First-principles data

compound; symmetry; system; theory; remark; result; measured
NaSbBr4; -; atomically thin sheet, keeping the AgSbBr4 lattice; DFT (LDA); -; ionization energy 6.88 eV; -
3R-MoS2; R3m; +1.5% biaxial strain in the (0001) plane; PBE+D3(BJ); -; strain normal to the (0001) plane -0.788 %; -
Zr3Si3N8; Pm; -; DFT (LDA); doubtful; hole mass (harmonic mean over directions) 1.830 m_e; -
WMoS4; -; sheet, +0.5% biaxial strain in its plane; DFT-PBE; -; ionization energy 5.79 eV; -
InScO3; R3; -; DFT-PBE; doubtful: it includes the strain energy of another functional's geometry; formation energy -2.45 eV/atom; -
MoAlB MAB phase; Cmcm; -; DFT-r2SCAN; -; density of states within about 0.2 eV of the Fermi level 0.215 states/eV per atom; -
Mg2GeZnS4; P4mm; +3% shear, axes [100] and [001]; DFT-r2SCAN; doubtful: the cells may differ in a second way, such as a distortion that only some of them made, so their differences needn't come from the stated change; "mean distance to the nearest neighbour 2.510 Å; shortest distance from Ge to its first shell of neighbours 2.493 Å"; -
HfTiCo3GeSi3; Pm; +6.75% shear, axes [010] and [001]; DFT-PBE; -; "mean distance to the nearest neighbour 2.380 Å; shortest distance from Hf to its first shell of neighbours 2.612 Å; longest distance from Hf to its first shell of neighbours 3.187 Å"; -
NaCl-type AgI; -; -; PBE+D4; -; volume 27.8 Å³/atom; AgI (P6mm): volume 34.45 Å³/atom (diffraction)
double perovskite ScPb2SbO6; -; -; DFT-PBE; -; lowest optical phonon at the zone centre (negative if imaginary) -136.1 cm⁻¹; -
Sc2AlGaO6; R3; -; DFT (LDA); doubtful; hole mass (harmonic mean over directions) 2.533 m_e; -
Li3BiS3; R3c; keeping the Li3BiSe3 lattice; DFT-PBEsol; -; "lowest optical phonon at the zone centre (negative if imaginary) 50.34 cm⁻¹; mean electronic relative permittivity 5.558"; -